DFT results

r2SCAN+D3(BJ) run on 3R-GaSe, Pb-for-Ga substitution (Pb(Ga)) (site 2 of 2), 1 of 14 replaced (remark: doubtful) finished: unit-cell edge length c = 24.23 Å
r²SCAN run on scheelite-type ScVO4, Te-for-vanadium substitution (Te(V)), 1 of 4 replaced finished: unit-cell edge length c = 10.52 Å, average bond length at the dopant site (4 nearest neighbors) = 1.882 Å, relative change in volume per atom = 0.561 %
r²SCAN run on tetragonal YbRh2Si2 in I4/mmm (remark: doubtful) finished: unit-cell edge length c = 9.936 Å; vs experiment: a = 4.007, c = 9.858 Å
HSE06 run on tetragonal HfO2, Rh-for-Hf substitution (Rh(Hf)), 1 of 8 replaced finished: unit-cell edge length c = 5.205 Å, average bond length at the dopant site (4 nearest neighbors) = 1.975 Å, relative change in volume per atom = 0.841 %
r²SCAN run on SrS6 in C2/c (remark: doubtful) finished: unit-cell edge length c = 9.138 Å
r2SCAN+D3(BJ) run on NiN2S2 in C2/m, P substituting for S, 12.5% P (remark: doubtful) finished: unit-cell edge length c = 9.330 Å, relative change in volume per atom = 0.567 %
r²SCAN run on α-B in R-3m, substitutional S dopant (S(B)) (7-fold site), dopant: S, 8.33% finished: unit-cell edge length c = 12.26 Å, relative change in volume per atom = 22.58 %
r²SCAN run on orthorhombic NiSi in Pmmn, Al-for-Ni substitution (Al(Ni)), 1 of 16 replaced finished: unit-cell edge length c = 4.697 Å, average bond length at the dopant site (6 nearest neighbors) = 2.510 Å, relative change in volume per atom = 1.888 %
r²SCAN run on rhombohedral Pd6Ag2Cu3 in R-3m, Cd-for-Pd substitution (Cd(Pd)) (next to 3 Ag and 9 Pd), dopant: Cd, 16.7% (remark: doubtful) finished: unit-cell edge length c = 72.32 Å
r²SCAN run on hexagonal perovskite Ba5Ta4O15, P-for-O substitution (P(O)) (site 1 of 3), 1 of 15 replaced finished: unit-cell edge length c = 12.07 Å, average bond length at the dopant site (2 nearest neighbors) = 2.480 Å, relative change in volume per atom = 5.628 %
r²SCAN run on rhombohedral LiSbF6 in R-3 finished: unit-cell edge length c = 13.62 Å; vs experiment: a = 5.18, c = 13.6 Å (single crystal, single-crystal XRD)
r²SCAN run on YHfIr2 in P4/mmm, Nb substituting for Hf, 1 in 8 (remark: doubtful: two programs disagree under PBEsol) finished: unit-cell edge length c = 7.250 Å
r²SCAN run on hexagonal LiBC in P6_3/mmc (remark: doubtful: two programs disagree under PBEsol) finished: unit-cell edge length c = 6.991 Å; vs experiment: a = 2.75, c = 7.05 Å (hexagonal layered, powder, laboratory X-ray diffraction)
r²SCAN run on tetragonal Pd9AgBi2 in P4/mmm, Zn-for-Pd substitution (Zn(Pd)) (site 2 of 4), 1 of 18 replaced finished: unit-cell edge length c = 12.25 Å, average bond length at the dopant site (12 nearest neighbors) = 2.878 Å, relative change in volume per atom = 0.433 %
HSE06 run on hexagonal Bi2Si3O9 in P6_3/m, Ir-for-Si substitution (Ir(Si)), 1 of 6 replaced finished: unit-cell edge length c = 9.798 Å, relative change in volume per atom = -0.453 %
PBEsol run on tetragonal Ni4Mn3Fe in I4/mmm (remark: doubtful) finished: unit-cell edge length c = 6.442 Å
r²SCAN run on trigonal Ba3SrNb2O9 in P-3m1, Cl-for-O substitution (Cl(O)) (6-fold site), 1 of 18 replaced finished: unit-cell edge length c = 7.512 Å, average bond length at the dopant site (2 nearest neighbors) = 2.625 Å, relative change in volume per atom = 3.200 %
r²SCAN run on MnCo5Ge3 in P63/mcm, Ni substituting for Co (11-fold site), 1 in 20 (remark: not the ground state; doubtful: the cells may differ in a second way, such as a distortion that only some of them made, so their differences needn't come from the stated change) finished: unit-cell edge length c = 5.026 Å, relative change in volume per atom = 0.737 %
r2SCAN+D3(BJ) run on 1T-PtS2, Li-for-Pt substitution (Li(Pt)), 1 of 9 replaced (remark: doubtful: the k-mesh, or the interpolation on it, may be too coarse) finished: unit-cell edge length c = 4.851 Å
r²SCAN run on triclinic Na2Ge3P3 in P-1, Sn-for-P substitution (Sn(P)) (site 3 of 3), 1 of 18 replaced finished: unit-cell edge length c = 11.41 Å, relative change in volume per atom = 1.014 %
r²SCAN run on δ′-Ti2N in I41/amd, La substituting for Ti, 1 in 20 finished: unit-cell edge length c = 8.961 Å, average bond length at the dopant site (3 nearest neighbors) = 2.412 Å, relative change in volume per atom = 4.273 %
PBEsol run on tetragonal Pd9NiSn2 in P4/mmm, Cd-for-Pd substitution (Cd(Pd)) (site 2 of 4), dopant: Cd, 5.56% finished: unit-cell edge length c = 11.89 Å, average bond length at the dopant site (12 nearest neighbors) = 2.848 Å
r²SCAN run on HfPtGe in P31m, Co substituting for Pt, 1 in 9 finished: unit-cell edge length c = 3.887 Å, relative change in volume per atom = -1.146 %
r²SCAN run on eldfellite (NaFeS2O8) (remark: not the ground state; doubtful) finished: unit-cell edge length c = 7.081 Å; vs experiment: a = 8.02, b = 5.14, c = 7.18 Å (on the paper's own axes)
PBEsol run on monoclinic GeAs2 in C2/m finished: unit-cell edge length c = 2.682 Å, D_calc = 6.402 g/cm^3, average nearest-neighbour interatomic distance = 2.660 Å, mean bond length at the Ge site for 6-fold coordination = 2.662 Å, mean bond length at the As site for 6-fold coordination = 2.689 Å
PBEsol run on orthorhombic Ca2CoO3 in Immm (remark: doubtful) finished: unit-cell edge length c = 12.07 Å
r2SCAN+D3(BJ) run on rhombohedral TiSe2O6 in R3, Sc-for-Ti substitution (Sc(Ti)), 1 of 4 replaced (remark: doubtful) finished: unit-cell edge length c = 18.09 Å
r²SCAN run on Ta2Nb6AsP7 in Amm2 (remark: doubtful: the k-mesh, or the interpolation on it, may be too coarse) finished: unit-cell edge length c = 23.04 Å
r²SCAN run on rhombohedral Mo3Te4 in R-3, Bi-for-Mo substitution (Bi(Mo)), 1 of 12 replaced finished: unit-cell edge length c = 11.95 Å, average bond length at the dopant site (9 nearest neighbors) = 3.144 Å, relative change in volume per atom = 3.890 %
PBEsol run on tetragonal HfZnGa2 in P4/mmm (remark: doubtful) finished: unit-cell edge length c = 3.955 Å
r²SCAN run on monoclinic ordered Ga0.8Al0.2As0.4Sb0.6 in Cm, Sn-for-Sb substitution (Sn(Sb)) (site 3 of 3), 1 of 9 replaced (remark: doubtful) finished: unit-cell edge length c = 10.34 Å
r²SCAN run on Sn6SiO8 in I-4m2, Re substituting for Sn, 1 in 12 finished: unit-cell edge length c = 10.35 Å, relative change in volume per atom = -2.906 %